Calculated properties

PET-OMat-S (machine-learned potential) gives Tl$_2$MnGeCl$_6$ [R$\bar{3}$, #148] (remark: not the ground state) a volume per atom of 27 Å^3/atom.
Experimentally, YPo (Fm-3m) has a volume of 30.53 Å³/atom (diffraction). HSE06 predicts that YPo [Fm-3m] has a volume per atom of 31 Å^3/atom.
r2SCAN gives IrCo$_2$Ni$_2$Al$_5$ [P4mm, #99] a volume per atom of 12 Å^3/atom.
HSE06 gives YBO$_2$Se [Cmc2$_1$, #36] a volume per atom of 19 Å^3/atom.